formula; symmetry; case; theory; calculated energy gap [eV]; measured
Mg₂Cd₂HgTe₅; R3m; -; r²SCAN; 0.91; -
Y₂NBr₃; C2/m; -; DD-RSH-CAM+SOC; 3.95; -
Pb3HgS2Te2; P3m1; on the lattice of Cd3HgS2Te2; OFR2; 0.18; -
CaCu3B; P4mm; on the lattice of CaPd3B; GGA-PBEsol; 0.00; -
TaNb; Cmmm; -; PBEsol+DMFT; 0.00; -
YSc₂InN₄; P4mm; +2.25% biaxial strain in the (001) plane; GGA-PBEsol; 0.37; -
BaCaY₄O₈; F-43m; -; r²SCAN; 4.31; -
V₄C₃; Cmmm; -; HSE12s; 0.00; -
In₂AlPAs₂; Cm; -; HSE; 1.44; -
Ge7Si; R3m; -; r²SCAN; 0.54; -
wolframite-type GaTaO4; P2/c; -; evGW@r2SCAN; 6.01; band gap = 4.61 eV (powder, diffuse reflectance)
Ba₂AuAs; Fm-3m; -; HSE; 0.94; -